DFT results

Task: estimate the r²SCAN result for monoclinic O$_4$ScY (space group P2/c).
Answer: density ρ 4.69 g/cc, energy relative to the most stable decomposition products 52 meV/atom and cohesive energy E$_c$ 6.43 eV atom⁻¹

Task: estimate the r²SCAN result for orthorhombic Li$_2$Nb$_3$O$_3$ (space group Amm2).
Answer: density ρ 6.40 g/cc, energy relative to the most stable decomposition products 70 meV/atom, cohesive energy E$_c$ 5.79 eV atom⁻¹ and electronic DOS g(E$_F$) 0.28 per eV per atom

Q: What does r²SCAN give for monoclinic CuIrO$_3$ (space group P2$_1$)?
A: The computed VBM–CBM gap is 0.0 eV.

Task: estimate the r²SCAN+rVV10 result for TlSe-type InTe.
Answer: bulk elastic modulus 25 GPa
Experimentally, InTe (I4/mcm) has a bulk modulus of 28.7 GPa (high-pressure diffraction).

Task: estimate the r²SCAN result for a (210)-oriented cubic AuIrTa$_6$ surface (space group Pm$\bar{3}$).
Answer: surface energy per unit area 2.9 J m⁻²

Q: What does r²SCAN give for tetragonal B$_2$Ir$_5$Sc$_2$Sn (space group P4/mbm)?
A: The shear elastic modulus is 118 GPa and the modulus of elasticity is 305 GPa.

Task: estimate the r²SCAN+U+rVV10 result for orthorhombic Cr$_2$Se$_5$Sn (space group Cmc2$_1$).
Answer: density ρ 5.62 g/cc and energy relative to the most stable decomposition products 8 meV/atom

Q: What does r²SCAN give for the (20-23) surface of Ta2OsC (space group P63/mmc)?
A: The surface energy per unit area is 2.6 J m⁻².